DFT results

1. FePd2Ni5 (I4/mmm), at 3 GPa: PBEsol+DMFT highest long-lived on-site d-electron moment in the paramagnetic (PM) phase 2.604 Bohr magnetons, max. instantaneous d moment 2.807 Bohr magnetons
2. BaSc2SnO6 (P4/mmm): optB88-vdW calculated band gap 0.0 eV
3. Ti2FePdBi2 (I-42d), at 2.5 GPa: MACE-MPA-0+D3(BJ) (machine-learned potential) average volume per atom 18 Å³ per atom
4. CoIrSb2O8 (P-1), (010) in-plane biaxial strain of +1.5%: DFT (LDA) mean density of states in a window of roughly ±0.4 eV centred on E_F 0.525 states/eV per atom
5. C10H10Cl2HgN6O2 (P-1), at 1 GPa: HSE06+D3 longest N bond length in the first coordination shell 1.330 Å, volumetric strain -6.952 %
6. HgZn3S4 (P3m1), (0001) in-plane biaxial strain of -2%: DFT-PBEsol (remark: without LO-TO splitting) highest Γ-point phonon frequency 347 cm-1
7. RbKS5 (Cm): DFT-PBEsol mean first-shell distance at the S site 2.473 Å
8. MgZnLa2Al2 (Immm): hybrid DFT (HSE06) (remark: without LO-TO splitting) highest Γ-point phonon frequency 303 cm-1
9. V2GaC (P63/mmc), +1% uniaxial strain along [1-100]: r2SCAN+rVV10 average volume per atom 12 Å³ per atom
10. TaMoCN (P3m1), P3m1 order with 19% unlike pairs: PET-MAD-S 1.6 (machine-learned potential) average volume per atom 11 Å³ per atom
11. PbSnZnSe3 (P21/m): SOGGA average volume per atom 26 Å³ per atom
12. Cs2NaSbBr6 (Fm-3m): PET-MAD-S 1.6+D3(BJ) (machine-learned potential) average volume per atom 36 Å³ per atom
13. CoNiAl2 (Pmma): RPA@r2SCAN E_form -0.5 eV per atom
14. C10H10F6IN2P (C2/m): r2SCAN+rVV10+SOC average volume per atom 12 Å³ per atom; vs experiment: volume = 12.15 Å³/atom (100 K, diffraction)
15. Cd6MnTe7 (R3m): DFT-PBEsol (remark: doubtful: the gap is so narrow that the bands may be inverted) harmonic average of the effective mass of holes over crystal directions 0.192 m0
16. VSeTe (P3m1): DFT (r2SCAN) net magnetic moment μ 0.4 μB/atom
17. MgCd3S2Se2 (R3m): hybrid DFT (HSE06) D_calc 4.569 g cm⁻³, avg. NN distance r_NN 2.549 Å, unit cell dimension a 4.220 Å, c 41.27 Å, mean first-shell distance at the Mg site 2.443 Å
18. Pt6AgAu (P4/mmm), (001) in-plane biaxial strain of +3%: r2SCAN-L average volume per atom 16 Å³ per atom
19. hexagonal SrNiO3 (P63/mmc), -3% uniaxial strain along [1-100]: hybrid DFT (HSE06) (remark: doubtful) electron effective mass 1.23 m0
20. In2O2Te (I4/mmm): DFT-PBEsol E_form -0.9 eV per atom
21. CdAl2HfO6 (P-6m2): mBEEF R(589 nm) 6.199 %, n at 589 nm 1.656, imaginary part of the refractive index at 589 nm 0.085, n at 193 nm 2.016, imaginary part of the refractive index at 193 nm 0.630
22. Co3Ge2Se2 (R-3m): DFT-PBEsol mean density of states in a window of roughly ±0.2 eV centred on E_F 0.666 states/eV per atom
23. PbTi3O7 (P2_1/m), uniaxial [100] strain of -1%: HSEsol calculated minimum direct band gap 3.586 eV
24. LuGaH4F2 (I4/mmm): SevenNet-l3i5 (machine-learned potential) lowest q = 0 optical phonon frequency ν_opt (minus sign if imaginary) -299.0 cm-1